Compound  Symmetry  System  Method  Remark  Result  lab value
gray antimony (Sb)  -  -1.2% equibiaxial strain in (0001)  r²SCAN  -  E_strain 2.870 meV per atom; ⟨σ∥⟩ (tension positive) -1.157 GPa  -
ZrSe2  -  nanosheet, uniaxial Δa/a0 = -1.2%, with a the shortest lattice vector  GFN1-xTB (tight binding)  -  E_strain 0.909 meV per atom; uniaxial stress as force per unit width (positive for tension) -0.556 N/m  -
Sn2Ge3SiN8  Cm, monoclinic  +1.5% equibiaxial strain in (001)  PBEsol  -  cell volume per atom 11 Å³/atom  -
SrBaHfTiO6  P4/mmm, tetragonal  -  r²SCAN  -  formation enthalpy -3.6 eV/atom  -
In3GaAs4  P-43m  -  HSEsol  -  calculated direct band gap 0.214 eV  In3GaAs4 (alloy, F-43m): band gap 0.57 eV (13 K, photoluminescence)
Hf2SnSiO8  I-4m2, tetragonal  -  SevenNet-0 (machine-learned potential)  -  C44 38.69 GPa; ν (Hill average) 0.357; longitudinal sound velocity vl (polycrystalline) 6.214 km s⁻¹; shear sound speed (polycrystalline) 2.927 km s⁻¹; ΘD (elastic) 426.4 K  -
AuNiIn8  C222, orthorhombic  -  WC  doubtful: the k-mesh, or the interpolation on it, may be too coarse  density of states within about 0.2 eV of the Fermi energy 0.464 states/eV per atom  -
wurtzite InSb  -  initial space group Cmc21  PET-MAD-S 1.6 (machine-learned potential)  -  ΘD (elastic) 193.7 K  InSb (F-43m): Debye temperature 202 K
27R-SiC  R3m, rhombohedral  [1-100] axis strained uniaxially by +2%  LDA  -  effective mass of electrons 0.38 m_0  unstrained SiC (α, P63mc): electron mass 0.6 m_e (averaged effective mass)
La8N4O3Se3  Pm  -  PBEsol  -  crystal density 6.196 g/cm³; average nearest-neighbor distance ⟨dNN⟩ 2.454 Å; lattice parameter a 7.138 Å; cell length b 3.879 Å; lattice parameter c 14.10 Å; lattice angle β of the conventional cell 94.42 °  -
InGaSb2  P3m1  -  PBEsol  doubtful  C44 19.55 GPa; ν (Hill average) 0.277; HV (empirical estimate) 3.631 GPa; longitudinal sound velocity vl (polycrystalline) 3.722 km s⁻¹; shear sound speed (polycrystalline) 2.067 km s⁻¹; ΘD (elastic) 216.9 K  -
Co4Ni3Cu  Pmmm  at 2 GPa  r²SCAN  -  density of states within about 0.2 eV of the Fermi energy 0.686 states/eV per atom; spin polarization near EF -60.06 %; largest atomic spin magnetic moment 1.931 Bohr magnetons  -
Fe2Co3PdNi2  Pmm2, orthorhombic  shear strain of +2.4% between the [001] and [010] directions  PBE  -  average nearest-neighbor distance ⟨dNN⟩ 2.488 Å; minimum first-shell distance around Co 2.456 Å; maximum first-shell bond length around cobalt 2.649 Å  -
Ir2Ni2SiGe  P3m1  -  PBE  -  density of states within about 0.2 eV of the Fermi energy 0.640 states/eV per atom  -
Hf2W2AlC3  P-3m1  -3% biaxial strain in the (0001) plane  SevenNet-l3i5 (machine-learned potential)  -  cell volume per atom 13 Å³/atom  -
Cd5ZnS6  R3, rhombohedral  -  PBEsol  -  cell volume per atom 24 Å³/atom  -
MnFePt3Ni3  P-4m2, tetragonal  -3% equibiaxial strain in (001)  r²SCAN  -  density of states within about 0.2 eV of the Fermi energy 0.435 states/eV per atom; spin polarization near EF -28.77 %; largest atomic spin magnetic moment 3.881 Bohr magnetons; E_strain 24.38 meV per atom; ⟨σ∥⟩ (tension positive) -10.54 GPa  -
ordered Zr0.5Ti0.5O2  Cm, monoclinic  under biaxial strain of +3% in the (001) plane, other dimensions fixed  PBEsol  -  average nearest-neighbor distance ⟨dNN⟩ 1.914 Å; minimum first-shell distance around O 1.762 Å; maximum first-shell bond length around oxygen 2.425 Å  -
NiCu2Be  P4/mmm, tetragonal  -  PBE  -  cell volume per atom 11 Å³/atom  -
ZrSi5C3Ge3  Pm, monoclinic  -  PBEsol  -  cell volume per atom 15 Å³/atom  -
Sn2CSi5  Cmm2, orthorhombic  under 1 GPa pressure  PBE+D3  -  cell volume per atom 20 Å³/atom  -
Zr5Al2C3  R-3m  -3% biaxial strain in the (0001) plane  vdW-DF-cx  -  calculated E_gap 0.0 eV  -
Ca3ZnF8  Cmmm, orthorhombic  -3.6% equibiaxial strain in (100)  PBE+U  doubtful: it includes the strain energy of another functional's geometry  E_strain 35.04 meV per atom  -
SrErMn4O7  Cmc2_1, orthorhombic  -  PBE+U  -  lattice parameter a 6.326 Å; cell length b 11.45 Å; lattice parameter c 10.69 Å  -